DFT results

According to PBEsol, wurtzite-derived Mg$_2$PN$_3$ has a lowest optical phonon frequency at Γ (imaginary shown as negative) of 231.6 1/cm, a mean κ$_{lat}$ (T = 300 K) of 26.12 W m-1 K-1 and a direction-averaged lattice contribution to the thermal conductivity at 300 K with every element isotopically pure of 26.78 W m-1 K-1.

At the TM level, Al4 As2 Se1 Sn1 (I$\bar{4}$2m) shows an electron effective mass of 0.29 m_0.

According to B3LYP, Mg4ZnO5 (Immm) has a calculated band gap of 5.59 eV.

According to PBEsol, Hf1 In1 S2 (R$\bar{3}$m) (remark: without LO-TO splitting) has an ω$_{max}$(Γ) of 343 1/cm.

According to r²SCAN, Ta9Sn2Pb (C2/m) (-1.2% biaxial strain in the (100) plane) (remark: without LO-TO splitting) has an ω$_{max}$(Γ) of 213 1/cm.

According to PET-OMat-S+D3(BJ) (machine-learned potential), TaMnCoAl (F-43m) (at 4.5 GPa) has a mean atomic volume of 12.5 Å³ per atom.

According to LDA, Ge2 Pb1 Te3 (Cm) ((001) biaxial strain, ε = +1%) has a mean atomic volume of 28.1 Å³ per atom.

According to LDA, defect stannite ZnIn$_2$Se$_4$ (I$\bar{4}$2m) has a mean atomic volume of 25.9 Å³ per atom. As measured, ZnIn2Se4 (I-4) has a volume of 26.60 Å³/atom (diffraction).